Computed values

compound, symmetry, method, remark, magnetic moment [μB/atom], experimental value
CoAgPO4, P-1, r2SCAN+U+rVV10, -, 0.0, -
Li5Cu2Fe5O12, C2, DFT (r2SCAN), -, 0.1, -
strontium lanthanum scandium oxide (SrLa2Sc2O7), I4/mmm, hybrid DFT (HSE06), -, 0.0, -
intermetallic Pt5Ga2Al, Pbam, DFT (r2SCAN), -, 0.0, -
intermetallic ZrTiMo, Imma, DFT (r2SCAN), -, 0.0, -
Tl2SrC2O6, R-3m, DFT (r2SCAN), -, 0.0, -
half-Heusler SnPtZr, -, hybrid DFT (HSE06), -, 0.0, -
B3 CaTe, -, r2SCAN+rVV10, -, 0.0, -
vanadium indium carbide (V3In2C), P4_132, DFT (r2SCAN), the magnetic order is undecided, 0.0, -
intermetallic Fe3Ga4, C2/m, DFT (r2SCAN), -, 0.0, "net moment 0.643 μB/atom (at a low temperature, from the saturation magnetisation, on a single crystal)"
holmium vanadium oxide (Ho2V2O7), Fd-3m, r2SCAN+U+rVV10, 4f moments left out, 0.2, -
pyrochlore Ir2La2O7, -, DFT (r2SCAN), the magnetic order is undecided, 0.1, -
RhSbTe, P2_13, r2SCAN+D4, -, 0.0, -
iron nickel phosphide (Fe3NiP2), Pmc2_1, DFT (r2SCAN), the magnetic order is undecided, 0.7, -
Ruddlesden–Popper Ti2Sr3O7, I4/mmm, r2SCAN+U+rVV10, -, 0.0, -
lanthanum nickel arsenide (La3Ni4As4), Immm, r2SCAN+rVV10, -, 0.0, -